Within rVV10, orthorhombic CuGeO3 (space group Pmma) (+1% biaxial strain in the (001) plane) (remark: not the ground state) is found to have a volume per atom of 12.5 Å³ per atom. In experiments on unstrained CuGeO3 (Pmma), the volume is 11.98 Å³/atom (diffraction).
GeLa$_2$Ru$_2$Si (space group P4mm) was studied in r²SCAN, where its heat of formation equals -0.80 eV per atom.
Mg$_2$S$_3$SeZn$_2$ (space group Pm) (-1.6% uniaxial deformation along [010]) was studied in r²SCAN, where its ΔE vs. the undeformed cell equals 1.296 meV/atom and its axial stress under uniaxial loading (tensile positive) equals -1.193 GPa.
Within r²SCAN+D3(BJ), GaIn$_5$S$_3$Se$_3$ (space group P3m1) (under biaxial strain of +2.25% in the (0001) plane, other dimensions fixed) is found to have a calculated minimum direct band gap of 0.655 eV.
Within HSE, AlAs$_2$Ga$_5$P$_4$ (space group P3m1) is found to have a volume per atom of 21.5 Å³ per atom.
Within GGA-PBEsol, AlGa$_4$InN$_6$ (space group P3m1) is found to have a calculated minimum direct band gap of 1.024 eV.
Within MS2, N$_3$NbTaV (space group P3) is found to have a density of states within about 0.4 eV of the Fermi energy of 0.262 states/eV per atom.
C$_2$MoNZr$_2$ (space group P$\bar{3}$m1) was studied in PET-OMAD-S (machine-learned potential), where its G$_{VRH}$ equals 157.1 GPa, its VRH-averaged elastic modulus E equals 391.5 GPa, its stiffness matrix element C11 equals 446.8 GPa, its stiffness matrix element C12 equals 154.3 GPa, its stiffness matrix element C13 equals 168.9 GPa and its stiffness matrix element C33 equals 434.2 GPa.
InLaLi$_2$O$_4$ (space group P$\bar{3}$m1) was studied in HSE, where its calculated minimum direct band gap equals 3.392 eV.
Be$_2$STe$_3$Zn$_2$ (space group Pm) was studied in r²SCAN, where its electron effective mass m* equals 0.23 mₑ.
ZrTaAlC (space group Cm) was studied in GGA-PBEsol, where its B$_0$ equals 165 GPa.
Rh$_3$Ta (space group P6$_3$/mmc) was studied in SevenNet-0 (machine-learned potential) (remark: without LO-TO splitting), where its highest-frequency Γ mode without LO–TO splitting equals 194 cm⁻¹.
Mg$_4$STe$_3$ (space group Cm) was studied in PET-OMat-S (machine-learned potential) (remark: without LO-TO splitting), where its highest-frequency Γ mode without LO–TO splitting equals 317 cm⁻¹.
Within r²SCAN+SOC, Cu$_2$Ir (space group Immm) is found to have a volume per atom of 12.6 Å³ per atom.
GaN$_2$SiV$_4$ (space group P$\bar{6}$m2) was studied in GGA-PBEsol, where its heat of formation equals -0.91 eV per atom.
BaCuGe$_3$ (space group I4mm) was studied in vdW-DF2, where its density of states within about 0.2 eV of the Fermi energy equals 0.329 states/eV per atom.
Within r²SCAN, Ba$_2$HN$_2$ (space group C2/c) is found to have a heat of formation of -0.68 eV per atom.
Within GAM, In2GaAlP4 (space group P3m1) (at 4 GPa) is found to have a volume per atom of 22.2 Å³ per atom.
Within PBEsol+DMFT, Co$_2$NbSb$_2$V (space group P$\bar{4}$m2) is found to have a largest lasting magnetic moment of any d shell in the paramagnetic regime of 1.980 μB, a largest instantaneous d-shell magnetic moment of 2.594 μB and a quasi-particle mass in units of the bare band mass of 2.687.
HgSeSn$_4$Te$_4$ (space group R3m) was studied in r²SCAN+rVV10, where its volume per atom equals 29.8 Å³ per atom.
Al$_2$IrPt (space group Cmme) was studied in HISS, where its density of states within about 0.4 eV of the Fermi energy equals 0.321 states/eV per atom and its highest Γ-point phonon frequency of the simulation cell equals 429.2 cm⁻¹.
Within SevenNet-l3i5+D3(BJ) (machine-learned potential), BrCl$_2$Tl (space group Cm) is found to have a lowest optical phonon frequency at Γ (imaginary shown as negative) of 25.47 cm⁻¹.
Within r²SCAN, MnBeZn2O4 (space group I-42m) (-2.4% uniaxial strain along [110], other dimensions held) (remark: without LO-TO splitting) is found to have a highest-frequency Γ mode without LO–TO splitting of 699 cm⁻¹.
Within r²SCAN, B2Se3 (space group Cmc21) is found to have a ρ of 4.933 g cm⁻³, an average nearest-neighbour interatomic distance of 2.044 Å, an a-axis length of 10.22 Å, a b-axis length of 6.030 Å, a lattice parameter c of 5.648 Å and a Se-site bond distance averaged over the first neighbor shell of 2.080 Å.
Cu$_2$Se$_4$ZnZr (space group I$\bar{4}$2m) (applied [001]–[100] shear of +4.5%) was studied in MACE-MPA-0 (machine-learned potential), where its ΔE vs. the undeformed cell equals 1.357 meV/atom and its shear stress τ equals 0.430 GPa.
Within HSE, As$_4$BeGe$_2$Zn (space group I$\bar{4}$) is found to have a calculated minimum direct band gap of 1.566 eV and a harmonic mean of the directional hole effective masses of 0.169 mₑ.
Within rVV10, Ga$_8$Se$_7$Te (space group P3m1) (+1.5% uniaxial deformation along [11$\bar{2}$0]) is found to have a lowest optical phonon frequency at Γ (imaginary shown as negative) of 10.97 cm⁻¹.
Within HSEsol, Mg2CdZn2Te5 (space group I-4m2) is found to have a stiffness matrix element C13 of 37.29 GPa, a stiffness matrix element C33 of 61.29 GPa, a stiffness matrix element C44 of 22.39 GPa, a Poisson's ratio from the Hill-averaged bulk and shear moduli of 0.329, a polycrystalline P-wave velocity of 3.690 km/s and a transverse sound velocity v$_t$ of the polycrystalline aggregate of 1.861 km/s.
TlNO3 (space group R3m) was studied in GGA-PBEsol, where its stiffness matrix element C33 equals 13.72 GPa, its stiffness matrix element C44 equals 4.03 GPa, its Poisson's ratio from the Hill-averaged bulk and shear moduli equals 0.369, its polycrystalline P-wave velocity equals 2.154 km/s, its transverse sound velocity v$_t$ of the polycrystalline aggregate equals 0.981 km/s and its elastic-constant Debye temperature T$_D$ equals 128.2 K.
Ir2Pt (space group I4/mmm) was studied in HSE, where its calculated energy band gap equals 0.00 eV.
ZnHgTi2O6 (space group R3) (+1.2% uniaxial strain along [0001]) was studied in r²SCAN+D3(BJ), where its average ε$_∞$ equals 5.816, its n$_∞$ (orientational average) equals 2.412 and its birefringence (n$_e$ − n$_o$) equals -0.176.
Within HSE, Pd$_4$Ru$_2$Sc$_3$Zr$_3$ (space group I4/mmm) (-0.8% biaxial strain parallel to (110)) is found to have a calculated energy band gap of 0.00 eV.